| Compound | Symmetry | Theory | εs | expt. |
|---|---|---|---|---|
| HgPdS2 | P21/c | r2SCAN+rVV10 | 14.1 | - |
| KHgScS3 | P21/m | r2SCAN+rVV10 | 12.8 | - |
| MoSI | F-43m | DFT-r2SCAN | 8.9 | - |
| BaLa2SiN4 | I-42d | DFT-r2SCAN | 61.0 | - |
| ordered Zr0.5Ti0.5O2 | P2/c | DFT-r2SCAN | 28.5 | Zr0.5Ti0.5O2 (Pbcn): static permittivity 42 (microwave range) |
| CaInCl3 | R-3 | r2SCAN+rVV10 | 10.6 | - |
| KAsF6 | R-3 | DFT-r2SCAN | 5.2 | - |
| NdTaO4 | P2/c | DFT-r2SCAN | 14.9 | NdTaO4 (M-type fergusonite, I2/a, C2/c): static permittivity 18.7 (ceramic, 300 K, infrared reflectivity fit) |
| garnet-type Ca3Sc2Ge3O12 | - | DFT-r2SCAN | 11.4 | - |
| gamma-MgH2 | Pbcn | DFT-r2SCAN | 9.9 | - |
| LiMgN | P4/nmm | DFT-r2SCAN | 19.9 | - |
| LaCuOS | P4/nmm | r2SCAN+rVV10 | 19.4 | - |
| Hf2ON2 | Immm | DFT-r2SCAN | 71.8 | - |
| CsLiWO4 | I-4 | DFT-r2SCAN | 5.5 | - |
| Na3YCl6 | R-3 | r2SCAN+rVV10 | 5.9 | - |
| LiBe2F5 | C2 | r2SCAN+rVV10 | 4.2 | - |